Computed values

orthorhombic RbTlTe (Pnma, no. 62) by PBEsol -> lattice parameter a 8.100 Å, length of lattice vector b 5.112 Å, c lattice constant 11.80 Å
orthorhombic Co2CSe (Pmn21, no. 31) by MACE-MPA-0 (machine-learned potential) -> ΔHf 0.20 eV atom⁻¹
chalcopyrite AgAlSe2 (I-42d, no. 122) by HSE06 -> calculated electronic band gap 2.17 eV [lab value: band gap 2.55 eV (chalcopyrite)]
trigonal VTaNbC3 (P3m1, no. 156), C_i^{0}, 24 atoms per supercell, pure elements as reference by MS2 (remark: doubtful: it includes the strain energy of another functional's geometry) -> formation energy 3.63 eV
rhombohedral V2CoNiSi2 (R3m, no. 160), neutral vanadium on the Si site (next to 1 Co and 3 Ni), 24 atoms per supercell, pure elements as reference by MACE-MPA-0 (machine-learned potential) -> formation energy 2.98 eV
monoclinic SnCN2H5I2Br (Pm, no. 6) by LDA -> atomic volume 18.5 Å3/atom
orthorhombic ZrTi3Si8 (Amm2, no. 38), v_Si^{0} (next to 6 Si, 4 Ti and 2 Zr), 36 atoms per supercell, pure elements as reference by PBEsol -> formation energy 1.33 eV
monoclinic GeSi2 (Cm, no. 8), v_Ge^{0} (site 4 of 4), Ge-rich limit, 36-atom supercell by PBEsol (remark: doubtful: it includes the strain energy of another functional's geometry) -> formation energy 3.38 eV
rhombohedral Ta2CS (R-3m, no. 166) by SevenNet-0 (machine-learned potential) -> atomic volume 13.8 Å3/atom
GeSiO4 (Pc), (010) surface, 7.1 Å film by HSE06@PBE -> calculated electronic band gap 4.95 eV
triclinic In2Al3SbAs4 (P1, no. 1), Sb_Al^{0} (site 1 of 3), 30 atoms per supercell, pure elements as reference by PET-OMat-S (machine-learned potential) -> formation energy 1.90 eV
monoclinic HfTiO4 (P21/m, no. 11), F_O (site 2 of 4), F doping level: 6.25% by PBEsol -> lattice parameter a 6.254 Å, length of lattice vector b 3.882 Å, c lattice constant 9.128 Å, average nearest-neighbor distance at the 2-coordinate dopant site 2.020 Å, change in average atomic volume 0.463 %
BP (R-3m), (11-20) surface, 6.4 Å film by PBE -> electron affinity (EA) 4.85 eV
tetragonal Hf3ZrO8 (I-42m, no. 121), H_i^{0}, 24-site supercell by r2SCAN -> calculated widest DOS gap near the Fermi level EF 4.363 eV, calculated occupied-unoccupied gap 0.000 eV
rhombohedral HgZnS2(11-20) (R3m, no. 160), 4.0 Å thick film by PBE -> nearest-neighbor distance averaged over all atoms 2.336 Å, film thickness t from the outermost nuclear positions 2.581 Å, shortest interatomic distance 2.270 Å
Fe3Sn (P63/mmc) by PBE -> DOS near EF (about ±0.2 eV) 0.605 states/eV per atom, spin polarization near the Fermi level -4.46 %, maximum local spin moment 2.294 μ_B [lab value: ordered moment 2.27 μB (single crystal, for Fe, 2 K, SQUID saturation magnetisation per Fe)]